Task: estimate the r2SCAN result for CSi3 (space group #156) (at a pressure of 1.5 GPa).
Answer: volume 15.4 Å³ per atom

Task: estimate the MACE-MPA-0 (machine-learned potential) result for Nb2NAsO (space group #10) (at a pressure of 4 GPa) (remark: doubtful: it relaxed to a cell whose proportions differ from the given one's by over 8%).
Answer: volume 18.5 Å³ per atom

Task: estimate the PBE result for Y2Sc2InN5 (space group #107) ((001) plane strained biaxially by +1%).
Answer: volume 13.5 Å³ per atom

Task: estimate the PET-OMAD-S (machine-learned potential) result for CaFCl (space group P63/mmc) (-0.75% uniaxial strain along [1-100]).
Answer: volume 17.7 Å³ per atom
Experimentally, unstrained CaFCl (P4/nmm) has a volume of 17.23 Å³/atom (diffraction).

Task: estimate the LDA result for InGaN2 (space group #115) ((001) plane strained biaxially by +0.5%).
Answer: volume 13.2 Å³ per atom

Task: estimate the PBE result for MgCo6Ge3Si3 (space group #187) (at a pressure of 3 GPa).
Answer: volume 12.4 Å³ per atom

Q: What does r2SCAN+D3(BJ) give for W3NbS7Se (space group #156) ((0001) plane strained biaxially by -1%)?
A: The volume is 18.3 Å³ per atom.

Task: estimate the PBE result for K2SeBr3I3 (space group #160).
Answer: volume 39.5 Å³ per atom

Q: What does GFN1-xTB (tight binding) give for Mo4S7Se (space group #156) (remark: doubtful: it relaxed to a cell whose proportions differ from the given one's by over 8%)?
A: The volume is 18.2 Å³ per atom.

Task: estimate the LDA result for CdCl2-type NiCl2 (at a pressure of 3 GPa).
Answer: volume 16.9 Å³ per atom
In experiments on NiCl2 (R-3m) at ambient pressure, the volume is 20.31 Å³/atom (diffraction).

Task: estimate the MEAM (force field) result for MgAl (space group #10) (uniaxial strain ε = +1% along [001]).
Answer: volume 19.9 Å³ per atom

Q: What does r2SCAN give for Zr2HfO6 (space group #139) (at a pressure of 6 GPa)?
A: The volume is 10.6 Å³ per atom.